crystal & space group & case & theory & remark & result & measured \\
\hline
AlHfRh$_{4}$Zn$_{2}$ & P4/mmm & aluminum-site indium (In$_{\mathrm{Al}}$), 1-in-4 replacement & GAM & doubtful: it includes the strain energy of another functional's geometry & substitution energy 1.1 eV & - \\
Ga$_{2}$SiTa$_{5}$ & Fmmm & neutral gallium-on-silicon antisite defect (Ga$_{\mathrm{Si}}$), 32-atom host supercell & DFT (r2SCAN) & - & DOS near E$_{F}$ (about ±0.4 eV) 0.411 states/eV per atom & - \\
wurtzite BP & - & - & DFT (PBEsol) & - & cell volume per atom 12 Å3/atom & BP (F-43m): volume = 11.68 Å³/atom (diffraction) \\
FeMnO$_{7}$Sr$_{3}$ & I4mm & - & PBEsol+DMFT & - & largest persistent d-electron local moment in the paramagnet 3.513 Bohr magnetons; instantaneous d-shell moment (maximum over sites) 3.703 Bohr magnetons & - \\
LaCuIn & P-62m & (10-10) surface, 6.4 Å film & AM05 & doubtful: it includes the strain energy of another functional's geometry & surface energy σ 1.3 J m-2 & - \\
GaLiO$_{2}$ (110) & I-42d & 6.3 Å thick film & DFT (r2SCAN) & - & surface energy σ 1.4 J m-2 & - \\
NiAs-type ScTe & - & tellurium-site boron (B$_{\mathrm{Te}}$), dopant: B, 25% & WC & - & DOS near E$_{F}$ (about ±0.4 eV) 0.775 states/eV per atom & - \\
BaCuSi & P4/nmm & neutral Si vacancy, 24-atom cell & hybrid DFT (HSE06) & - & DOS near E$_{F}$ (about ±0.4 eV) 0.439 states/eV per atom & - \\
Li$_{3}$O$_{4}$Ta & P2/c & lithium-site platinum (Pt$_{\mathrm{Li}}$) (site 3 of 3), 1-in-12 replacement & DFT (PBEsol) & - & substitution energy 6.4 eV & - \\
Fe$_{4}$Ge$_{2}$Hf (100) & P4$_{2}$/mnm & 6.9 Å thick film & HSE12s & doubtful: the cells may be in different spin or electronic states, so their differences needn't come from the stated change & work function φ 4.5 eV & - \\
Cu$_{2}$La$_{2}$O$_{5}$ & Cm & - & DFT (PBEsol) & - & DOS near E$_{F}$ (about ±0.4 eV) 0.388 states/eV per atom; spin polarization around the Fermi energy -21.39 %; largest on-site spin moment 0.340 Bohr magnetons & - \\
ordered AgGaSe$_{1.75}$S$_{0.25}$ & P1 & - & PBEsol+D3 & - & hole effective mass m$_{h}$* harmonically averaged over directions 0.175 m0 & - \\
MgAl2HfO6 & R3 & - & r2SCAN0 & - & calculated band gap 8.2 eV & - \\
CoNi$_{2}$PtSi$_{5}$ & P3m1 & - & DFT (r2SCAN) & - & DOS near E$_{F}$ (about ±0.4 eV) 0.356 states/eV per atom & - \\
YSeF & P-6m2 & As substituting for Se, 5.56% As & DFT (PBEsol) & - & total spin magnetic moment of the cell 1 Bohr magnetons; largest on-site spin moment 0.409 Bohr magnetons & - \\
Al6PAs5 & Cm & neutral Al vacancy (site 3 of 4), 36-atom cell & DFT (PBEsol) & doubtful & total spin magnetic moment of the cell 0.158 Bohr magnetons; largest on-site spin moment 0.019 Bohr magnetons & - \\
gamma-N$_{3}$Nb$_{4}$ & I4/mmm & niobium-site cadmium (Cd$_{\mathrm{Nb}}$) (5-fold site), 1-in-20 replacement & hybrid DFT (HSE06) & - & DOS near E$_{F}$ (about ±0.4 eV) 0.309 states/eV per atom & - \\
CuAl4 & R-3m & (0001) surface, 11.1 Å film & DFT (PBEsol) & - & DOS near E$_{F}$ (about ±0.2 eV) 0.367 states/eV per atom & - \\
Ge$_{2}$In$_{4}$Sr$_{3}$ (010) & C2/m & 6.9 Å thick film & PET-OMAD-S (machine-learned potential) & - & surface energy σ 0.7 J m-2 & - \\
Cr$_{3}$Cs$_{2}$RbSe$_{6}$ & Cm & - & PBEsol+DMFT & - & largest persistent d-electron local moment in the paramagnet 3.283 Bohr magnetons; instantaneous d-shell moment (maximum over sites) 3.473 Bohr magnetons & - \\
Al$_{4}$CuRh$_{3}$ & Pmmm & copper-site lithium (Li$_{\mathrm{Cu}}$), 1-in-4 replacement & DFT (r2SCAN) & - & DOS near E$_{F}$ (about ±0.4 eV) 0.337 states/eV per atom & - \\
RhPt2 & I4/mmm & - & DFT (PBEsol) & - & cell parameter a 2.735 angstrom; c lattice constant 11.65 angstrom & - \\
Au$_{2}$CaMg (11-20) & R-3m & 11.6 Å thick film & DFT (LDA) & - & DOS near E$_{F}$ (about ±0.2 eV) 0.396 states/eV per atom & - \\
KO$_{2}$Tl (11-20) & R-3m & 6.9 Å thick film & HISS & - & electron affinity χ 2.4 eV & - \\
Ru$_{6}$Ti$_{5}$W & - & (001)-oriented film, ~13 Å slab cut parallel to {110} of the cubic parent structure, with Ir occupying the outermost Ru sites & DFT (PBEsol) & - & DOS near E$_{F}$ (about ±0.2 eV) 0.474 states/eV per atom & - \\
D019 Ir$_{3}$W & - & neutral iridium vacancy (V$_{\mathrm{Ir}}$), 24-atom cell, Ir-rich growth conditions & DFT (PBEsol) & - & formation energy 2.8 eV & - \\
TiIr4Al5 & P4/mmm & - & hybrid DFT (HSE06) & - & DOS near E$_{F}$ (about ±0.2 eV) 0.203 states/eV per atom & - \\
BiCu$_{3}$Se$_{4}$ & Pmn2$_{1}$ & copper-site zinc (Zn$_{\mathrm{Cu}}$) (site 1 of 2), 1-in-12 replacement & DFT (PBEsol) & - & substitution energy -0.8 eV & - \\
NiRuScZn (110) & F-43m & 4.3 Å thick film & HISS & doubtful: it includes the strain energy of another functional's geometry & surface energy σ 1.7 J m-2 & - \\
La$_{2}$N$_{2}$Pt & I4/mmm & - & HSE12 & - & calculated largest spacing between adjacent energy levels near the Fermi level 0.437 eV; calculated HOMO-LUMO gap 0.437 eV & - \\
In4AlP2Sb3 & Imm2 & (010) surface, 4.4 Å film & DFT (r2SCAN) & - & calculated minimum direct band gap 0.714 eV & - \\
Cu$_{2}$InPt$_{3}$ & C2/m & platinum-site palladium (Pd$_{\mathrm{Pt}}$) (next to 6 Cu, 2 In and 4 Pt), 1-in-18 replacement & r2SCAN+SOC & - & DOS near E$_{F}$ (about ±0.4 eV) 0.386 states/eV per atom & - \\